HSE06+D3(BJ) gives Al2 B1 [P6₃/mmc, No. 194] (same cell size and shape as Al₂C) a density of states within about 0.2 eV of the Fermi level of 0.293 states/eV per atom.
r2SCAN gives Cu1 In3 La4 [Pmm2, No. 25] (-1% strain applied along the [010] axis) a density of states within about 0.2 eV of the Fermi level of 0.862 states/eV per atom, an energy relative to the unstrained cell of 0.397 meV/atom and a uniaxial stress, positive in tension of -0.369 GPa.
r2SCAN gives As1 Ga3 N2 [Cmc2₁, No. 36] a computed band gap of 1.77 eV.
r²SCAN+D3(BJ)-ATM gives cadmium hafnate [R3̄, No. 148] (same cell size and shape as CaHfO₃) a mean electronic relative permittivity of 4.301, a long-wavelength refractive index (mean over directions) of 2.074 and a birefringence (extraordinary less ordinary index) of -0.067.
MS2 gives cassiterite (tin dioxide) a volume of 12.1 Å³/atom. When it is measured, the volume is 11.92 Å³/atom (diffraction).
r2SCAN gives BaCrNiAs2 [I-4m2] (at 8 GPa) (remark: doubtful) a volume of 19.1 Å³/atom.
PBEsol predicts that F6 Fe1 Sc1 [R3̄, No. 148] (remark: doubtful) has a mean electron effective mass of 3.72 m_e.
r2SCAN predicts that O4 Pb2 V1 [I4/mmm, No. 139] has a density of states within about 0.2 eV of the Fermi level of 0.228 states/eV per atom, a spin polarisation near the Fermi level of 99.76 % and a largest spin moment on one atom of 0.916 μB.
PBEsol predicts that Ba2TaNO3 [Cmcm] (remark: without LO-TO splitting) has a highest zone-center phonon frequency of 922 cm-1.
r2SCAN predicts that Br5 Cd2 Cl1 Sr1 [Cm, No. 8] has a static dielectric constant of 6.6.
PBEsol predicts that stannite Cu₂HgSnS₄ (-0.75% isotropic strain within the (001) plane) has a lowest optical phonon at the zone centre (negative if imaginary) of 45.17 cm⁻¹.
optB86b-vdW predicts that As1 Bi1 Te3 [P2₁/m, No. 11] has a hole mass (harmonic mean over directions) of 0.477 m_e.
SevenNet-0 (machine-learned potential) predicts that Mo2 Ta1 W1 [C2/m, No. 12] has a volume of 16.5 Å³/atom.
HSEsol gives WMoAl2 [Pm] (on the lattice of WMoNi2) a computed band gap of 0.00 eV.
SevenNet-l3i5+D3(BJ) (machine-learned potential) predicts that Br1 Cl2 Tl1 [Cm, No. 8] (at p = 3 GPa) has a volume of 25.9 Å³/atom.
PBEsol predicts that Cs3 H1 O4 S1 [P4̄3m, No. 215] has a static dielectric constant of 7.7.
r2SCAN predicts that Ag1 Cu3 In1 [Cm, No. 8] (at p = 20 GPa) has a longest distance from Cu to its first shell of neighbours of 2.908 Å and a change in volume of -11.37 %.
HSE06 gives Ag2GeS3 [Cc] (-1% biaxial strain in the (010) plane) a computed smallest direct gap of 1.632 eV, an energy relative to the unstrained cell of 1.139 meV/atom and a mean in-plane stress, positive in tension of -0.804 GPa. Measurements on unstrained Ag2GeS3 (Cmc21) find a smallest direct gap of 2.13 eV (powder, UV-vis diffuse reflectance).
r²SCAN+rVV10 predicts that Cu2InMnSe4 [I-42m] has a formation energy of -0.55 eV/atom.
optPBE-vdW predicts that tantalum monoxide [P4/nmm, No. 129] has a density of states within about 0.2 eV of the Fermi level of 0.649 states/eV per atom and a mean Fermi velocity of 3.980 10⁵ m/s.
HSE06 predicts that O5 Ti1 V2 [Cmcm, No. 63] (remark: doubtful: it includes the strain energy of another functional's geometry) has a formation energy of -2.95 eV/atom.
r2SCAN predicts that lithium stannate [C2/c, No. 15] has a volume of 11.7 Å³/atom.
PBEsol gives Ge1 O8 Zr3 [Pmmm, No. 47] a mean electron effective mass of 0.36 m_e.
r2SCAN gives silver indium telluride [P4̄m2, No. 115] a density of 5.825 g/cm³, a mean distance to the nearest neighbour of 2.796 Å, a lattice constant a of 4.549 Å, a lattice constant c of 6.582 Å and a shortest distance from Ag to another atom of 2.784 Å. Experimentally, AgInTe2 (chalcopyrite, I-42d) has a density of 6.12 g/cm³ (X-ray).
PBEsol gives Cd3 Hg3 S4 Se2 [Cm, No. 8] a bulk modulus of 57 GPa.
PBEsol predicts that Z-phase TaCrN [P4/nmm, No. 129] (+0.75% isotropic strain within the (001) plane) has a density of states within about 0.2 eV of the Fermi level of 0.369 states/eV per atom, an energy relative to the unstrained cell of 3.102 meV/atom and a mean in-plane stress, positive in tension of 5.708 GPa.
HSE06 predicts that Ba6 Ca2 Sr1 Zn3 [Cmm2, No. 35] (+3% isotropic strain within the (001) plane) has a density of states within about 0.4 eV of the Fermi level of 1.036 states/eV per atom and a mean in-plane stress, positive in tension of 0.742 GPa.
PBEsol gives Mg2C [Fm-3m] (+2.25% biaxial strain in the (110) plane) a volume of 13.8 Å³/atom.
CHGNet 0.3.0 (machine-learned potential) predicts that Cr2 Mn1 [Cmcm, No. 63] (+1.6% isotropic strain within the (010) plane) has a lowest optical phonon at the zone centre (negative if imaginary) of 42.64 cm⁻¹.
PBEsol predicts that La1 Ni3 Zn2 [P6/mmm, No. 191] has a formation energy of -0.35 eV/atom.
PET-OMAD-S (machine-learned potential) gives NbWCN [Pmn21] a formation energy of -0.68 eV/atom.
r2SCAN predicts that As1 Ba2 [I4/mmm, No. 139] (+1.5% isotropic strain within the (100) plane) has a density of states within about 0.2 eV of the Fermi level of 0.530 states/eV per atom, an energy relative to the unstrained cell of 3.630 meV/atom and a mean in-plane stress, positive in tension of 1.028 GPa.